With r2SCAN meta-GGA, we obtain for BaFe₂OS₂ (Pmmn) a formation energy of -1.50 eV/atom.
Calculations on TcAl4 (Im-3m) with r2SCAN meta-GGA yield a formation energy of -0.18 eV/atom.
Calculations on TaTeSe (P3m1) with r²SCAN+D4 yield a formation energy of -0.64 eV/atom.
With HSE06 hybrid DFT, we obtain for RbScHfO₄ (P2₁/m) a formation energy of -3.21 eV/atom.
Measurements on Si3N4 (P63/m) find a formation enthalpy of -828 kJ/mol (powder, 298.15 K, fluorine combustion calorimetry). Calculations on β-Si₃N₄ (P6₃/m) with DFT (PBE) yield a formation energy of -1.06 eV/atom.
Calculations on MgAuCd (P6̄2m) with r2SCAN meta-GGA yield a formation energy of -0.37 eV/atom.
With r2SCAN meta-GGA, we obtain for CsAlS₂ (P4̄3m) a formation energy of -1.39 eV/atom.
Calculations on Li₅Ca₂Zr₃N₇ (R3m) with r2SCAN meta-GGA yield a formation energy of -1.30 eV/atom.
Calculations on SrCdBiH (R3̄m) with r²SCANh yield a formation energy of -0.51 eV/atom.
Calculations on LaBiI₆ (P6̄) with r²SCAN+rVV10 yield a formation energy of -1.08 eV/atom.
Calculations on Ba₂CoO₄ (Cmcm) with r2SCAN meta-GGA yield a formation energy of -2.21 eV/atom.
With r2SCAN meta-GGA, we obtain for Fe2Ga2S5 (R-3m) a formation energy of -0.65 eV/atom.